With PET-OMat-S (machine-learned potential), we obtain for Ca2In3GaTe8 (Pm) (+3.6% biaxial strain in the (010) plane, other dimensions held) (remark: without LO-TO splitting) a highest-frequency Γ mode without LO–TO splitting of 195 cm^-1. Calculations on yttrium disilicide (YSi$_2$) (P6/mmm, no. 191) with PBEsol (remark: without LO-TO splitting) yield a highest-frequency Γ mode without LO–TO splitting of 418 cm^-1. With r²SCAN, we obtain for zincblende indium antimonide (F$\bar{4}$3m, no. 216) (under biaxial strain of +3% in the (111) plane) (remark: without LO-TO splitting) a highest-frequency Γ mode without LO–TO splitting of 170 cm^-1. In the lab, unstrained InSb (zincblende, F-43m) shows a highest zone-centre phonon of 179.6 cm⁻¹ (300 K, polarized micro-Raman). Calculations on open-framework silicon (Si24) (+0.8% strain applied along the [010] axis) with HSE06 (remark: without LO-TO splitting) yield a highest-frequency Γ mode without LO–TO splitting of 539 cm^-1. As measured, unstrained Si (diamond, Fd-3m) has a highest zone-centre phonon of 520.2 cm⁻¹ (single crystal, 298 K, Raman scattering). With HSE06, we obtain for lutetium stannate (Lu$_2$Sn$_2$O$_7$) (C2/m, no. 12) (remark: without LO-TO splitting) a highest-frequency Γ mode without LO–TO splitting of 911 cm^-1. With SOGGA, we obtain for PdKCsGe₂ (P6̄m2, no. 187) ((101̄0) in-plane biaxial strain of +1%) (remark: without LO-TO splitting) a highest-frequency Γ mode without LO–TO splitting of 379 cm^-1. With PBEsol, we obtain for AlBN2 (P-4m2) (+2% biaxial strain in the (001) plane) (remark: without LO-TO splitting) a highest-frequency Γ mode without LO–TO splitting of 1031 cm^-1. Calculations on Hf2ScN (P63/mmc) with PBEsol (remark: without LO-TO splitting) yield a highest-frequency Γ mode without LO–TO splitting of 496 cm^-1. Calculations on SrCaLaTaO$_6$ (Cm, no. 8) with SevenNet-0 (machine-learned potential) (remark: without LO-TO splitting) yield a highest-frequency Γ mode without LO–TO splitting of 736 cm^-1. Calculations on ordered CdSe$_{0.25}$Te$_{0.75}$ (Pm, no. 6) ((001) biaxial strain, ε$_∥$ = -1.5%, ε$_⊥$ = 0) with HSE06 (remark: without LO-TO splitting) yield a highest-frequency Γ mode without LO–TO splitting of 180 cm^-1. With PET-OMat-S (machine-learned potential), we obtain for Cu$_3$PTe$_4$ (P$\bar{4}$3m, no. 215) (remark: without LO-TO splitting) a highest-frequency Γ mode without LO–TO splitting of 244 cm^-1. Calculations on thorium nitride fluoride (ThNF) (R$\bar{3}$m, no. 166) (under biaxial strain of +0.75% in the (0001) plane) with SevenNet-0 (machine-learned potential) (remark: without LO-TO splitting) yield a highest-frequency Γ mode without LO–TO splitting of 539 cm^-1. Calculations on La3Bi2Se (Immm) (on the lattice of La3Bi2Te) with PBEsol (remark: without LO-TO splitting) yield a highest-frequency Γ mode without LO–TO splitting of 132 cm^-1. Calculations on MgHfN$_2$ (Pnma, no. 62) with PBEsol (remark: without LO-TO splitting) yield a highest-frequency Γ mode without LO–TO splitting of 747 cm^-1. With MACE-MPA-0 (machine-learned potential), we obtain for HfNbBN (R3m, no. 160) (remark: without LO-TO splitting) a highest-frequency Γ mode without LO–TO splitting of 525 cm^-1. Calculations on W$_2$TaSi$_2$C$_5$ (P3m1, no. 156) with r²SCAN (remark: without LO-TO splitting) yield a highest-frequency Γ mode without LO–TO splitting of 776 cm^-1. With r²SCAN, we obtain for SrCa$_5$O$_6$ (C2/m, no. 12) (under biaxial strain of -1.5% in the (001) plane) (remark: without LO-TO splitting) a highest-frequency Γ mode without LO–TO splitting of 493 cm^-1. Calculations on RbSiH$_2$ (C2, no. 5) (under biaxial strain of +2% in the (100) plane) with r²SCAN+D3(BJ)-ATM (remark: without LO-TO splitting) yield a highest-frequency Γ mode without LO–TO splitting of 1941 cm^-1. With PBEsol, we obtain for copper germanium telluride (Cu$_2$GeTe$_3$) (Imm2, no. 44) (-2.25% strain applied along the [001] axis) (remark: without LO-TO splitting) a highest-frequency Γ mode without LO–TO splitting of 218 cm^-1. With SevenNet-0 (machine-learned potential), we obtain for InAl$_3$AsSb$_3$ (R3m, no. 160) (remark: without LO-TO splitting) a highest-frequency Γ mode without LO–TO splitting of 301 cm^-1. Calculations on Ca$_2$MgAl$_3$ (R$\bar{3}$m, no. 166) with PBEsol (remark: without LO-TO splitting) yield a highest-frequency Γ mode without LO–TO splitting of 353 cm^-1. Calculations on yttrium oxyiodide (YOI) (Pmmn, no. 59) with HSE06+D3 (remark: without LO-TO splitting) yield a highest-frequency Γ mode without LO–TO splitting of 509 cm^-1. Calculations on Ga$_3$AlP$_2$Sb$_2$ (R3m, no. 160) (+1.2% strain applied along the [11$\bar{2}$0] axis) with PET-OMAD-S (machine-learned potential) (remark: without LO-TO splitting) yield a highest-frequency Γ mode without LO–TO splitting of 413 cm^-1. Calculations on AgTi4 (I4/mmm) (+1.5% shear strain between [100] and [001]) with r²SCAN (remark: without LO-TO splitting) yield a highest-frequency Γ mode without LO–TO splitting of 250 cm^-1. Calculations on B19 TiPd (Pmma) (+2.4% biaxial strain in the (100) plane) with PET-MAD-S 1.6 (machine-learned potential) (remark: without LO-TO splitting) yield a highest-frequency Γ mode without LO–TO splitting of 242 cm^-1. Calculations on LiAg$_3$HfSe$_4$ (P$\bar{4}$3m, no. 215) with SevenNet-l3i5+D3(BJ) (machine-learned potential) (remark: without LO-TO splitting) yield a highest-frequency Γ mode without LO–TO splitting of 206 cm^-1. With r²SCAN, we obtain for Mg$_2$GaBiO$_6$ (R3, no. 146) (under biaxial strain of -4.5% in the (10$\bar{1}$0) plane) (remark: without LO-TO splitting) a highest-frequency Γ mode without LO–TO splitting of 700 cm^-1. With SevenNet-l3i5 (machine-learned potential), we obtain for ScMoB$_2$ (Amm2, no. 38) (remark: without LO-TO splitting) a highest-frequency Γ mode without LO–TO splitting of 705 cm^-1. Calculations on Sr2Sn4Te5S (C2/m) with PBEsol (remark: without LO-TO splitting) yield a highest-frequency Γ mode without LO–TO splitting of 222 cm^-1. Calculations on Rb2TeO3 (P321) (+0.75% biaxial strain in the (0001) plane) with HSE06 (remark: without LO-TO splitting) yield a highest-frequency Γ mode without LO–TO splitting of 787 cm^-1. Calculations on ordered LiCl$_{0.5}$I$_{0.5}$ (I$\bar{4}$2d, no. 122) (under biaxial strain of +1.5% in the (001) plane) with r²SCAN (remark: without LO-TO splitting) yield a highest-frequency Γ mode without LO–TO splitting of 375 cm^-1. With HSE06, we obtain for Zn$_5$InTe (P4/mmm, no. 123) (remark: without LO-TO splitting) a highest-frequency Γ mode without LO–TO splitting of 155 cm^-1.